{"compound": "Al4PAs3", "space_group": "Cm", "method": "DFT-LDA", "remark": "doubtful: it includes the strain energy of another functional's geometry", "formation energy [eV per atom]": -0.49}
{"compound": "trigonal MgZnPI", "space_group": "P3m1", "system": "(11-20) surface, 6.4 Å film", "method": "HSE", "EA [eV]": 3.21}
{"compound": "rhombohedral ZrNbC2", "space_group": "R-3m", "system": "(11-20) surface, 6.5 Å film", "method": "SevenNet-l3i5 (machine-learned potential)", "surface energy γ [J/m^2]": 2.63}
{"compound": "rhombohedral aluminum carbide", "system": "neutral C vacancy (6-fold site), under -1.5% of biaxial strain in the (0001) plane, 28-atom cell, C-rich", "method": "GGA-PBEsol", "formation energy E_f [eV]": 2.66}
{"compound": "InGa2As3", "space_group": "Imm2", "system": "(010) surface, 6.2 Å film", "method": "r²SCAN", "EA [eV]": 4.79}
{"compound": "orthorhombic TaNi3", "space_group": "Pmmn", "system": "(100) surface, 4.2 Å film", "method": "GGA-PBE", "surface energy γ [J/m^2]": 2.18}
{"compound": "R-Nb2O5", "space_group": "C2/m", "method": "RPBE", "remark": "doubtful: it includes the strain energy of another functional's geometry", "formation energy [eV per atom]": -2.55, "measured": "Nb2O5 (phase not stated): formation enthalpy = -463.2 kcal/mol (298 K)"}
{"compound": "rhombohedral InVO3", "space_group": "R3c", "method": "DFT-LDA", "magnetic moment per atom [μB per atom]": 0.39}
{"compound": "rhombohedral PdAu", "space_group": "R-3m", "system": "under +0.8% of biaxial strain in the (0001) plane ({111} on the underlying cubic axes)", "method": "GGA-PBE", "remark": "doubtful", "density of states within about 0.4 eV of the Fermi energy [states/eV per atom]": 0.677}
{"compound": "AlV", "space_group": "P-6m2", "system": "(11-20) surface, 4.1 Å film", "method": "GGA-PBEsol", "density of states within about 0.2 eV of the Fermi energy [states/eV per atom]": 0.984}
{"compound": "antifluorite magnesium silicide", "system": "(111) surface, 18.3 Å film", "method": "HSE06@PBE", "computed direct band gap [eV]": 1.671, "measured": "bulk Mg2Si (Fm-3m): smallest direct gap = 2.17 eV (roughly, at 77 K, by reflectivity)"}
{"compound": "Y2CSe", "system": "thin (11-20)-oriented layer, about 7 Å thick (on the ordered crystal's own axes), with S for the outermost Se", "method": "GGA-PBE", "EA [eV]": 2.36}
{"compound": "Li2AgP", "space_group": "P63/mmc", "system": "(0001) surface, 15.3 Å film", "method": "GGA-PBEsol", "electron work function [eV]": 2.00}
{"compound": "cubic thallium(I) chloride", "space_group": "Fm-3m", "method": "GGA-PBE", "formation energy [eV per atom]": -1.05, "measured": "TlCl (Pm-3m): formation enthalpy = -204.9 kJ/mol, or -1.062 eV/atom (298 K)"}
{"compound": "rhombohedral RuNi", "space_group": "R-3m", "system": "substitutional Pt impurity at the Ni site, 1 in 16", "method": "SCAN", "density of states within about 0.4 eV of the Fermi energy [states/eV per atom]": 1.231}
{"compound": "trigonal K2Sb2Al2O7", "space_group": "P-3m1", "method": "GGA-PBE", "computed largest gap near EF [eV]": 3.549, "computed gap between the highest occupied and lowest unoccupied levels [eV]": 3.549}